Task: estimate the DFT (r2SCAN) result for tetragonal MoPdCu2Te4(100) surface [P-42m] (remark: may be polar).
Answer: γ_surf 0.5 J/m²

Q: What does DFT (r2SCAN) give for orthorhombic AlN [Pbam]?
A: The ρ_calc is 3.22 g/cm3, the E_hull (compound itself excluded from the hull) is 27 meV per atom and the cohesion energy is 5.79 eV atom⁻¹.
Experimentally, AlN (P63mc) has a cohesive energy of 5.76 eV per atom (heats of formation). Experimentally, AlN (wurtzite, P63mc) has a density of 3.3 g/cm³ (298 K).

Q: What does DFT (r2SCAN) give for delafossite FeCuO2?
A: The E_f is -1.2 eV atom⁻¹.
As measured, it has a formation enthalpy of -127.3 kcal/mol (single crystal, 298 K).

Task: estimate the RPBE result for orthorhombic Os2ThSi(010) surface [Cmcm].
Answer: RPBE molecular adsorption energy of N2 -0.91 eV

Q: What does r²SCAN+rVV10 give for cubic Bi3Ba [Pm-3m]?
A: The E_f is -0.6 eV atom⁻¹.

Q: What does DFT (r2SCAN) give for monoclinic Sn2NaSb2 [C2/m]?
A: The ρ_calc is 5.38 g/cm3, the E_hull (compound itself excluded from the hull) is 10 meV per atom, the cohesion energy is 2.74 eV atom⁻¹ and the total density of states (TDOS) at E_F is 0.28 per eV per atom.

Task: estimate the r²SCAN+rVV10 result for orthorhombic TiLi3NaTeSe3(210) surface [Pnma].
Answer: γ_surf 0.4 J/m²

Task: estimate the DFT (r2SCAN) result for Be4GeSi3N8 [P1].
Answer: calculated E_g (direct) 5.79 eV

Q: What does an estimate of Ce³⁺'s light (r²SCAN+U ΔSCF and a learned potential's force constants) give for LiSrCaZnPN4 [P21] (remark: in a strongly distorted host)?
A: The predicted Stokes shift ΔS of the Ce³⁺ activator is 0.51 eV and the estimated spectral width of each of the two luminescence bands of trivalent cerium at 300 K is 296 meV.

Task: estimate the r²SCAN+rVV10 result for the (2-1-16) surface of Cu3ZnRuIr3Te16 [R-3].
Answer: γ_surf 0.6 J/m²

Task: estimate the r²SCAN+rVV10 result for tetragonal Nb2Y3CTe3 [P4/mmm].
Answer: total magnetic moment per atom 0.0 μ_B/atom

Task: estimate the B3LYP result for chalcopyrite BeSiAs2 [I-42d].
Answer: E_f -0.3 eV atom⁻¹

Q: What does r²SCAN+rVV10 give for monoclinic ZnCdCuTe3 [C2/m]?
A: The ρ_calc is 6.17 g/cm3, the E_hull (compound itself excluded from the hull) is 96 meV per atom, the cohesion energy is 2.72 eV atom⁻¹ and the total density of states (TDOS) at E_F is 0.38 per eV per atom.

Q: What does DFT (r2SCAN) give for cubic ZnLi2F4 [Fd-3m]?
A: The mean atomic volume is 10 Å³ per atom.

Q: What does the study of a defect (r²SCAN+rVV10, against HSE06's band edges) give for hydrogen in an interstitial position (H_i) in orthorhombic SnHfS3 [Pnma]?
A: The E_form (mid-gap Fermi level, growth conditions favoring the defect) is 1.21 eV and the formation energy of interstitial H⁺ with the Fermi level at the valence band maximum is 0.37 eV.

Task: estimate the DFT (r2SCAN) result for triclinic Al7Gd7CaSiO24 [P1].
Answer: elastic shear modulus 125 GPa and Young's modulus (Y) 311 GPa

Task: estimate the DFT (r2SCAN) result for monoclinic Ru2Ag2O7 [C2/c].
Answer: mean atomic volume 11 Å³ per atom

Q: What does r²SCAN+rVV10 give for tetragonal LaLiOTe [P4/nmm]?
A: The bulk modulus B is 58 GPa.

Task: estimate the DFT (r2SCAN) result for AgVMoO5(TeO3) [P-1].
Answer: calculated band gap 2.7 eV

Q: What does DFT (r2SCAN) give for Cu6Au3Be2Zn4 [C2/m]?
A: The mean atomic volume is 13 Å³ per atom.

Q: What does DFT (r2SCAN) give for trigonal Nb12KC8Se8 [P-3m1]?
A: The E_f is -0.8 eV atom⁻¹.

Task: estimate the hybrid DFT (HSE06) result for SrBiO3 [C2/m].
Answer: calculated band gap 1.1 eV

Task: estimate the DFT (r2SCAN) result for triclinic BeMn15MgCa7P16 [P1].
Answer: total magnetic moment per atom 0.1 μ_B/atom

Task: estimate the HSE06+D3 result for rhombohedral GeSi9 [R-3m].
Answer: total magnetic moment per atom 0.0 μ_B/atom